[r2SCAN] Sc₃B₅As₈ (Pm): calculated electronic band gap = 0.00 eV
[HSE06@PBE] (101̄0) 6H-ZnS surface, thickness t = 10.9 Å: calculated electronic band gap = 2.10 eV; vs experiment: bulk ZnS (6H, P63mc): band gap = 3.84 eV
[HSE03] CaGe2 (P-3m1), (11-20) surface, 18.3 Å film: calculated electronic band gap = 0.00 eV
[rev-vdW-DF2] PtAsF (P3m1), atomically thin sheet, 1-layer: calculated electronic band gap = 1.90 eV
[rev-vdW-DF2] W2S3Se (Pmc21), sheet, 2 layers: calculated electronic band gap = 1.19 eV
[PBEsol] Rb₂Pd₃Se₄ (Fddd): calculated electronic band gap = 0.86 eV
[PBE] Nb₂Ti₂C₃N (I4/mmm): calculated electronic band gap = 0.00 eV
[LAK] RbYS2 (R-3m), (11-20) surface, 8.2 Å film: calculated electronic band gap = 2.96 eV; vs experiment: RbYS2 (R-3m): band gap = 4.04 eV (doped, band edge in photoluminescence excitation)
[HSEsol] wurtzite InN (P6₃mc): calculated electronic band gap = 0.63 eV; vs experiment: band gap = 0.7 eV (approximate)
[HSE06@PBE] HfSnS4 (Imma), (110) surface, 7.8 Å film: calculated electronic band gap = 1.71 eV
[r2SCAN+rVV10] GeSb₂Se₂Te₂ (R3m), atomically thin sheet, 1-layer: calculated electronic band gap = 0.57 eV
[PBEsol] zinc-blende AlP (F-43m), (110) surface, 15.5 Å film: calculated electronic band gap = 1.12 eV; vs experiment: bulk AlP (F-43m): band gap = 2.45 eV (300 K, indirect absorption edge)
[PBEsol] CuCrS₂ (R3m) (remark: doubtful: the gap is so narrow that the bands may be crossed or inverted): calculated electronic band gap = 0.10 eV; vs experiment: CuCrS2 (R3m): band gap = 0.83 eV (nanostructure, UV-vis-NIR absorption)
[revPBE+D3(BJ)] rutile SnO2 (P42/mnm): calculated electronic band gap = 0.70 eV; vs experiment: band gap = 3.5 eV (n-type electrode)
[AM05] Ti₂C (I4₁/amd): calculated electronic band gap = 0.00 eV
[HSE06] (100) RuNiSi₂ surface (Pmn2₁), thickness t = 6.0 Å: calculated electronic band gap = 0.00 eV
[HSEsol] Sc2BiO4Br (P4/mmm), (101) surface, 3.6 Å film: calculated electronic band gap = 3.36 eV
[rev-vdW-DF2] BN (Fmm2), atomically thin sheet, 5-layer: calculated electronic band gap = 4.28 eV; vs experiment: BN (hexagonal, P63/mmc): band gap = 5.9 eV (monolayer, 298 K, approximate value)
[PBE] CdSnGe₂O₇ (C2): calculated electronic band gap = 1.69 eV
[rev-vdW-DF2] YIn3N4 (Pm-3m): calculated electronic band gap = 0.00 eV
[PBE+D3(BJ)] (112̄0) MgZnO₂ surface (R3m), thickness t = 6.5 Å: calculated electronic band gap = 2.21 eV; vs experiment: MgZnO2 (alloy, P63mc): band gap = 4.5 eV (film)
[HSE06] (0001) hexagonal La₂O₃ surface (P3̄m1), thickness t = 6.2 Å: calculated electronic band gap = 5.07 eV; vs experiment: bulk La2O3 (P-3m1): band gap = 5.7 eV
[RPBE] MgGeO₃ (C2/m): calculated electronic band gap = 2.37 eV; vs experiment: MgGeO3 (Pbca): optical gap = 5.68 eV (polycrystal, 295 K, diffuse reflectance)
[PBE] HfSn3Se8, sheet: calculated electronic band gap = 0.31 eV